MgRh5In4 [C2/m]; DFT-r2SCAN; net magnetic moment: 0.00 μB per atom
NiCaO3 [P6322]; r2SCAN+U; elongation of the equilibrium shape: 2.12; flatness of the equilibrium shape: 1; share of the equilibrium shape on its main form of face: 69 %; mean surface energy of the equilibrium shape: 1.04 J/m²; formation energy of a 5 nm particle: -1.731 eV per atom; sphericity of the equilibrium shape: 0.86
Fe3Co2B2 [Cmmm], (111) surface; DFT-r2SCAN; work function: 5.03 eV
cubic disodium molybdate; DFT-HSE06; formation energy: -2.07 eV per atom [experimental value: formation enthalpy -1469 kJ/mol, or -2.175 eV/atom (298 K, Barin's thermochemical tables)]
scandium orthovanadate [C2/m]; DFT-HSE06; calculated least direct gap: 4.41 eV [experimental value: ScVO4 (I41/amd): optical gap 3.49 eV (77 K, lowest band of the luminescence excitation spectrum)]
Sn3Nb2C [P-3m1]; r2SCAN+rVV10; bulk modulus: 94 GPa
strontium tetrafluoroberyllate (100) [I41/amd]; DFT-r2SCAN; surface energy: 0.41 J/m²
Ir2Ta (001) [Pnma]; DFT (LDA); work function: 4.35 eV
mercury titanate [P21/c]; DFT-r2SCAN; formation energy: -2.09 eV per atom
Co2GeAs3 [P21]; DFT-r2SCAN (remark: the magnetic order is undecided); net magnetic moment: 0.00 μB per atom
Hg2GeTe2Se2 (011) [C2]; r2SCAN+rVV10; surface energy: 0.39 J/m²
BiLi2Cs [P-3m1]; r2SCAN+rVV10; shear modulus: 10 GPa; Young's modulus: 23 GPa